Q: What does revPBE0 give for ordered In$_{0.25}$Ga$_{0.75}$Te$_{0.25}$Se$_{0.75}$ in P1, triclinic?
A: The theoretical widest gap near the Fermi level is 1.543 eV and the theoretical gap between filled and empty levels is 1.543 eV.

Task: estimate the HSE06 result for a substitutional indium impurity at the magnesium site (InMg) (4-fold site) in Mg$_2$Zn$_4$S$_5$Te in P3, trigonal (1 in 6).
Answer: theoretical widest gap near the Fermi level 1.861 eV, theoretical gap between filled and empty levels 0.494 eV, net spin moment of the cell 1 μB and largest spin moment on one atom 0.309 μB

Q: What does B3LYP give for a substitutional tin impurity at the arsenic site (SnAs) in chalcopyrite MgSiAs$_2$ in I$\bar{4}$2d, tetragonal (5% Sn)?
A: The theoretical widest gap near the Fermi level is 1.101 eV, the theoretical gap between filled and empty levels is 1.101 eV, the net spin moment of the cell is 1 μB and the largest spin moment on one atom is 0.216 μB.
As measured, undoped MgSiAs2 (I-42d) has an optical gap of 1.83 eV (at an unstated temperature).

Task: estimate the HSE06+D3(BJ) result for Ti$_2$Sn$_3$S$_6$Se$_4$ in P3m1, trigonal.
Answer: theoretical widest gap near the Fermi level 0.812 eV and theoretical gap between filled and empty levels 0.812 eV

Task: estimate the r2SCAN+D3(BJ)-ATM result for a neutral Cd vacancy (site 2 of 4) in CdZnO2 in Cm (32-atom cell).
Answer: theoretical widest gap near the Fermi level 0.542 eV and theoretical gap between filled and empty levels 0.000 eV

Task: estimate the AM05 result for Bi substituting for Sb in Sr3BSbO3 in P63/mmc (1 in 6).
Answer: theoretical widest gap near the Fermi level 2.203 eV and theoretical gap between filled and empty levels 2.203 eV

Q: What does HSE06+SOC give for a neutral missing bromine atom (Va$_\text{Br}$) (next to 1 Cd and 2 V) in a sheet of vanadium cadmium bromide (V$_2$CdBr$_6$) (27-atom cell) (remark: not the ground state)?
A: The theoretical widest gap near the Fermi level is 2.653 eV, the theoretical gap between filled and empty levels is 0.610 eV, the net spin moment of the cell is 17 μB, the largest spin moment on one atom is 2.679 μB and the largest orbital moment on one atom, in size is 0.081 μB.

Q: What does HSE06 give for a substitutional nitrogen impurity at the oxygen site (NO) (next to 2 Cd and 2 Zn) in ordered Cd$_{0.2}$Zn$_{0.8}$O in Imm2, orthorhombic (1 in 15)?
A: The theoretical widest gap near the Fermi level is 1.722 eV, the theoretical gap between filled and empty levels is 1.722 eV, the net spin moment of the cell is 1 μB and the largest spin moment on one atom is 0.651 μB.